Simulation summary

With PBE+D3, we obtain for ordered CdSe0.5Te0.5 [P3m1, no. 156] (+2.25% biaxial strain in the (0001) plane) a volume of 32 Å³/atom.
With PBE+U, we obtain for Y2V2O7 [Fd-3m] a lattice constant a of 10.11 Å. Experimentally, it has a = 10.014 Å (X-ray diffraction).
Calculations on CsSnBr3 [Pm-3m] (on the lattice of CsSnI3) with r²SCAN yield a Poisson's ratio (Hill average) of 0.183, a longitudinal speed of sound in a polycrystal of 2.136 km/s, a transverse speed of sound in a polycrystal of 1.331 km/s and an elastic Debye temperature of 119.6 K.
Calculations on WCu [Cmmm, no. 65] (on the lattice of WAg) with DFT-LDA yield a density of states within about 0.2 eV of the Fermi level of 0.713 states/eV per atom and a mean Fermi velocity of 5.213 10⁵ m/s.
With revPBE, we obtain for CoFe [P2_1/m, no. 11] a density of states within about 0.2 eV of the Fermi level of 0.841 states/eV per atom, a mean Fermi velocity of 3.350 10⁵ m/s, a spin polarisation near the Fermi level of -63.64 % and a largest spin moment on one atom of 2.589 μB. When CoFe (Pm-3m) is measured, the ordered moment is 2.9 μB (for Fe, ordered alloy, neutron diffraction and magnetometer).
With LAK, we obtain for Ta2B [I4/mcm] a density of states within about 0.2 eV of the Fermi level of 0.410 states/eV per atom.
Calculations on In2Ga2SSe3 [P3m1, no. 156] (at 1 GPa) with r2SCAN+D3(BJ) yield a calculated smallest direct gap of 1.042 eV.
Calculations on ordered Si0.25Ge0.75 [P3m1, no. 156] (+2% biaxial strain in the (0001) plane) with GGA-PBEsol yield an energy relative to the unstrained cell of 9.295 meV/atom and a mean in-plane stress, positive in tension of 3.271 GPa.
With Tersoff (force field), we obtain for hexagonal-diamond Ge [P63/mmc] (+2.4% biaxial strain in the (0001) plane, other dimensions held) an energy relative to the unstrained cell of 15.04 meV/atom and a mean in-plane stress, positive in tension of 4.204 GPa.
With r²SCAN, we obtain for PtNiSi [P6_3/mmc, no. 194] (remark: doubtful: it includes the strain energy of another functional's geometry) a formation energy of -0.4 eV/atom.
Calculations on ordered GaP0.5As0.5 [Pmn2_1, no. 31] (-2% biaxial strain in the (001) plane) with GGA-PBEsol (remark: doubtful) yield a static dielectric constant of 14.
Calculations on TiW [Cmmm] (+3% uniaxial strain along [010]) with GGA-PBEsol yield a density of states within about 0.2 eV of the Fermi level of 1.289 states/eV per atom, a mean Fermi velocity of 4.232 10⁵ m/s and a uniaxial stress, positive in tension of 5.809 GPa.
Calculations on RuPd2NiSi4 [Pm, no. 6] (-2.4% uniaxial strain along [100]) with LDA (VWN) yield a density of states within about 0.2 eV of the Fermi level of 0.313 states/eV per atom.
Calculations on an ultrathin sheet of RuNiCl6 with MACE-MPA-0 (machine-learned potential) (remark: without LO-TO splitting) yield a highest zone-center phonon of 305 cm-1.
Calculations on HfZrMoN3 [P-3m1, no. 164] with PET-OMat-S (machine-learned potential) yield a lowest optical phonon at the zone centre (negative if imaginary) of 72.93 cm⁻¹.
Calculations on NbFeSb [F-43m, no. 216] with PET-OMat-S (machine-learned potential) yield a shear modulus (Hill average) of 88.34 GPa, a Young's modulus (Hill average) of 220.2 GPa, an elastic constant C11 of 310.3 GPa, an elastic constant C12 of 62.21 GPa, an elastic constant C44 of 70.20 GPa and a Poisson's ratio (Hill average) of 0.247.
With PET-OMat-S (machine-learned potential), we obtain for ZrNi6Ge3Si3 [P-6m2, no. 187] (remark: without LO-TO splitting) a highest zone-center phonon of 411 cm-1.
With PET-MAD-S 1.6 (machine-learned potential), we obtain for WTiSi2 [P-6m2, no. 187] (remark: doubtful: it relaxed to a cell whose proportions differ from the given one's by over 8%) a volume of 15 Å³/atom.
Calculations on L10 NiCu (+4.5% biaxial strain in the (100) plane, other dimensions held) with DFT-LDA yield a lowest optical phonon at the zone centre (negative if imaginary) of 162.7 cm⁻¹.
With PET-OMAD-S (machine-learned potential), we obtain for ZrSi5N8 [I-4, no. 82] (remark: without LO-TO splitting) a highest zone-center phonon of 952 cm-1.
With GW (G0W0@PBE), we obtain for CrSi2 [P6422] (+2.4% uniaxial strain along [0001], other dimensions held) a calculated band gap of 0.5 eV. In the lab, unstrained CrSi2 (P6222) shows a band gap of 0.35 eV.
Calculations on SnSi4C5 [P3m1] with GGA-PBE yield an elastic constant C13 of 55.47 GPa, an elastic constant C33 of 476.4 GPa, an elastic constant C44 of 124.4 GPa, a Poisson's ratio (Hill average) of 0.186, a Vickers hardness (empirical estimate) of 22.59 GPa and a longitudinal speed of sound in a polycrystal of 9.665 km/s.
With r²SCAN, we obtain for HfGe2SiO8 [Pm, no. 6] a volume of 10 Å³/atom.
Calculations on ordered AlP0.5As0.5 [R3m, no. 160] (at 0.5 GPa) with PET-MAD-S 1.6 (machine-learned potential) yield a volume of 22 Å³/atom.